Simulation summary

formula & symmetry & functional & remark & result & measured \\
\hline
Fe₂CoNi & P4/mmm, tetragonal & PBE & - & maximum local magnetic moment 2.79 μ_B; J_s 2.01 T; abs((N_↑ − N_↓)/(N_↑ + N_↓)) at E_F 77 %; energy advantage of parallel spin alignment over the best alternative arrangement 22 meV per magnetic atom & - \\
NbVF₆ & P1̄, triclinic & r2SCAN & - & maximum local magnetic moment 2.11 μ_B; J_s 0.40 T; energy advantage of parallel spin alignment over the best alternative arrangement 5 meV per magnetic atom & - \\
Pt₇AuO₁₆ & P1̄, triclinic & r2SCAN & - & maximum local magnetic moment 0.30 μ_B; J_s 0.00 T; energy advantage of parallel spin alignment over the best alternative arrangement -2 meV per magnetic atom & - \\
Eu₂O₂Br & I4/mmm, tetragonal & r2SCAN & the magnetic order is undecided & maximum local magnetic moment 6.30 μ_B; J_s 1.44 T; abs((N_↑ − N_↓)/(N_↑ + N_↓)) at E_F 100 %; energy advantage of parallel spin alignment over the best alternative arrangement 1 meV per magnetic atom & - \\
CeCo₂Si₂ & I4/mmm, tetragonal & r2SCAN & - & maximum local magnetic moment 0.71 μ_B; J_s 0.06 T; abs((N_↑ − N_↓)/(N_↑ + N_↓)) at E_F 15 % & - \\
double perovskite Ba₂MnMoO₆ & - & r2SCAN+U & - & maximum local magnetic moment 4.22 μ_B; J_s 0.00 T; energy advantage of parallel spin alignment over the best alternative arrangement -12 meV per magnetic atom & ordered moment = 4.04 μB (cubic rock-salt-ordered double perovskite, powder, for Mn, neutron diffraction) \\
Th2RuPtSb4 & P-4m2 & r2SCAN & the magnetic order is undecided & maximum local magnetic moment 0.87 μ_B; J_s 0.09 T; abs((N_↑ − N_↓)/(N_↑ + N_↓)) at E_F 31 %; energy advantage of parallel spin alignment over the best alternative arrangement 3 meV per magnetic atom & - \\
BaVN₂ & P4/nmm, tetragonal & r2SCAN & - & maximum local magnetic moment 0.65 μ_B; J_s 0.00 T; energy advantage of parallel spin alignment over the best alternative arrangement -16 meV per magnetic atom & - \\
Ba₂RhIr₃ & R3̄m, rhombohedral & r2SCAN & - & maximum local magnetic moment 0.15 μ_B; J_s 0.04 T; abs((N_↑ − N_↓)/(N_↑ + N_↓)) at E_F 12 %; energy advantage of parallel spin alignment over the best alternative arrangement 0.0 meV per magnetic atom & - \\
NiNb₂Se₆ & P3̄m1, trigonal & r2SCAN+rVV10 & the magnetic order is undecided & maximum local magnetic moment 0.45 μ_B; J_s 0.09 T; abs((N_↑ − N_↓)/(N_↑ + N_↓)) at E_F 70 %; energy advantage of parallel spin alignment over the best alternative arrangement 0.0 meV per magnetic atom & - \\
Mg₃Ti₂O₅ & I4/mmm, tetragonal & r2SCAN & the magnetic order is undecided & maximum local magnetic moment 0.15 μ_B; J_s 0.05 T; abs((N_↑ − N_↓)/(N_↑ + N_↓)) at E_F 17 %; energy advantage of parallel spin alignment over the best alternative arrangement 0.0 meV per magnetic atom & - \\
B2 CoBe & - & r2SCAN & - & maximum local magnetic moment 0.51 μ_B; abs((N_↑ − N_↓)/(N_↑ + N_↓)) at E_F 64 % & - \\
GdRu2 & P63/mmc & r2SCAN & - & maximum local magnetic moment 7.18 μ_B; J_s 1.36 T; abs((N_↑ − N_↓)/(N_↑ + N_↓)) at E_F 7 % & saturation moment per atom = 2.12 μB (C14) \\
HfV₂N & P4/nmm, tetragonal & r2SCAN+rVV10 & - & maximum local magnetic moment 1.28 μ_B; J_s 0.00 T; abs((N_↑ − N_↓)/(N_↑ + N_↓)) at E_F 0.0 % & - \\
Sr₂NdNi₄ & R3̄m, rhombohedral & r2SCAN & 4f moments left out; the magnetic order is undecided & maximum local magnetic moment 0.34 μ_B; J_s 0.00 T; abs((N_↑ − N_↓)/(N_↑ + N_↓)) at E_F 0.0 %; energy advantage of parallel spin alignment over the best alternative arrangement -2.3 meV per magnetic atom & - \\
CoFe₂Se₄ & C2/m, monoclinic & r2SCAN & - & maximum local magnetic moment 2.90 μ_B; J_s 0.00 T; abs((N_↑ − N_↓)/(N_↑ + N_↓)) at E_F 0.0 % & - \\